DFT results

| Compound | Space group | Case | Functional | Remark | Result | experimental value |
|---|---|---|---|---|---|---|
| Au$_{3}$SbSe$_{4}$ | P$\bar{4}$3m | - | HSE06 | without LO-TO splitting | top zone-centre optical mode 149 cm⁻¹ | - |
| barium nickelate | P63mc, no. 186 | +1.5% uniaxial strain parallel to [11-20] | PBEsol | - | V/N 13.1 Å3/atom | unstrained BaNiO3 (P63mc): volume = 13.20 Å³/atom (diffraction) |
| Zr$_{3}$SiS | Cmcm | - | r2SCAN | - | heat of formation -1.20 eV atom⁻¹ | - |
| Mg2Y | Fd-3m | - | PBEsol | - | electron-phonon interaction constant lambda 0.518; electron mean free path at 300 K 2.894 nm | - |
| ordered GeTe$_{0.5}$SSe$_{0.5}$ | Cm | - | HSE06+D3(BJ) | - | V/N 28.0 Å3/atom | - |
| InGa$_{2}$N$_{3}$ | Imm2 | -1% isotropic strain within the (100) plane | PBEsol | - | V/N 12.4 Å3/atom | - |
| Ta$_{3}$TiRh$_{4}$ | I4/mmm | - | PET-OMat-S (machine-learned potential) | - | V/N 15.7 Å3/atom | - |
| Na$_{2}$BiInS$_{4}$ | P2/m | in the unit cell of Na$_{2}$BiInSe$_{4}$ | LDA | - | calculated band gap 0.86 eV | - |
| TiNi6P4 | P-6m2 | - | SevenNet-l3i5 (machine-learned potential) | - | Hill shear modulus 47.72 GPa; Hill-averaged Young's modulus 132.8 GPa; single-crystal elastic constant C11 278.6 GPa; single-crystal elastic constant C12 176.1 GPa; single-crystal elastic constant C13 172.6 GPa; single-crystal elastic constant C33 248.7 GPa | - |
| ordered InP$_{0.5}$Sb$_{0.5}$ | P3m1 | - | PBEsol+D3 | doubtful: it includes the strain energy of another functional's geometry | heat of formation -0.08 eV atom⁻¹ | - |
| ordered Cd$_{0.5}$Zn$_{0.5}$O | P6$_{3}$/mmc | - | MACE-MPA-0 (machine-learned potential) | without LO-TO splitting | top zone-centre optical mode 748 cm⁻¹ | - |
| ordered AlSb$_{0.6}$As$_{0.4}$ | Cm | +1.5% isotropic strain within the (001) plane | HSEsol | - | calculated min. direct gap 1.874 eV | - |
| Co$_{2}$RhNi$_{3}$Mg$_{6}$ | Immm | -1% isotropic strain within the (001) plane | r2SCAN | - | density of electronic states g(E) within roughly 0.4 eV on either side of the Fermi level 0.622 states/eV per atom; elastic strain energy 1.987 meV/atom; avg. in-plane stress (+ = tension) -2.413 GPa | - |
| ordered In$_{0.25}$Ga$_{0.5}$Al$_{0.25}$P | P$\bar{4}$2m | - | PBEsol | - | lowest optical phonon frequency at Γ (imaginary shown as negative) 77.75 cm⁻¹; average high-frequency dielectric constant 10.26; n$_{avg}$ (long-wavelength limit, mean over directions) 3.203 | - |
| CaSiTeO$_{6}$ | P$\bar{6}$c2 | uniaxially strained by +4.5% along [0001] | AM05 | - | elastic strain energy 9.789 meV/atom; σ$_{uniaxial}$ (tensile > 0) 6.016 GPa | - |
| BaSrZnTeO$_{6}$ | Cm | - | RS-DDH | - | calculated min. direct gap 3.595 eV | - |